{"compound": "Ba2BiSbS6", "space_group": "#12", "method": "DFT (PBE)", "volume [A^3/atom]": 28}
{"compound": "RuMo", "space_group": "#187", "system": "using the RuIr cell parameters", "method": "DFT (r2SCAN)", "DOS within ~0.2 eV of E_F [states/eV per atom]": 0.836, "average electron speed at the Fermi level [10⁵ m/s]": 5.427}
{"compound": "SrTiO3 (strontium titanate)", "space_group": "#99", "system": "-0.8% isotropic strain within the (001) plane", "method": "MACE-MPA-0 (machine-learned potential)", "strain energy per atom [meV per atom]": 1.532, "average in-plane stress (tensile positive) [GPa]": -2.495}
{"compound": "Na3AsP2H18", "space_group": "P-3m1", "method": "DFT (PBE)", "length of lattice vector a [Å]": 6.496, "c lattice constant [Å]": 6.088, "D_calc [g cm⁻³]": 1.671, "nearest-neighbor distance averaged over all atoms [Å]": 1.659, "shortest As nearest-neighbour distance [Å]": 1.634, "longest center-to-vertex distance in the As coordination polyhedron [Å]": 1.634}
{"compound": "Zr2GeSiS2", "space_group": "#115", "system": "-1.6% isotropic strain within the (001) plane", "method": "DFT (PBEsol)", "wavenumber of the lowest-lying optical phonon at the Brillouin zone centre (negative if imaginary) [1/cm]": 133.2}
{"compound": "Ba2YNbO6 (BYNO)", "space_group": "#225", "method": "DFT (PBE)", "length of lattice vector a [Å]": 8.508, "D_calc [g cm⁻³]": 5.959, "nearest-neighbor distance averaged over all atoms [Å]": 2.232, "shortest Nb nearest-neighbour distance [Å]": 2.008, "longest center-to-vertex distance in the Nb coordination polyhedron [Å]": 2.008, "measured": "a = 8.432 Å (diffraction), density = 6.11 g/cm³"}
{"compound": "V3MoO6", "space_group": "#146", "system": "using the Nb3MoO6 cell parameters", "method": "r2SCAN+rVV10", "remark": "doubtful", "net magnetization [μB per atom]": 0.3}
{"compound": "NbSiC2", "space_group": "#186", "method": "PET-OMat-S (machine-learned potential)", "bulk modulus B_0 [GPa]": 184}
{"compound": "TaNbP2", "space_group": "Cm", "system": "at 6 GPa", "method": "PET-MAD-S 1.6 (machine-learned potential)", "volume [A^3/atom]": 15}
{"compound": "ordered W1.2Mo0.8Ni", "space_group": "#136", "method": "DFT (PBE)", "length of lattice vector a [Å]": 9.282, "c lattice constant [Å]": 4.944}
{"compound": "Mg10GaBi", "space_group": "#5", "method": "DFT (PBE)", "calculated band gap [eV]": 0.0}
{"compound": "RbInH4", "space_group": "#119", "method": "DFT (PBEsol)", "volume [A^3/atom]": 18}
{"compound": "ordered W0.5Mo0.5", "space_group": "#65", "method": "DFT (r2SCAN)", "aggregate shear-wave velocity V_S [km/s]": 3.097, "Θ_D (elastic) [K]": 411.1}
{"compound": "RbAu4In6", "space_group": "#187", "method": "DFT (r2SCAN)", "DOS within ~0.4 eV of E_F [states/eV per atom]": 0.324}
{"compound": "WMoO6", "system": "sheet", "method": "DFT (PBEsol)", "remark": "doubtful", "ionization energy [eV]": 8.7}
{"compound": "CdSiN2", "space_group": "P-6m2", "method": "DFT (r2SCAN)", "DOS within ~0.2 eV of E_F [states/eV per atom]": 0.390, "average electron speed at the Fermi level [10⁵ m/s]": 3.976}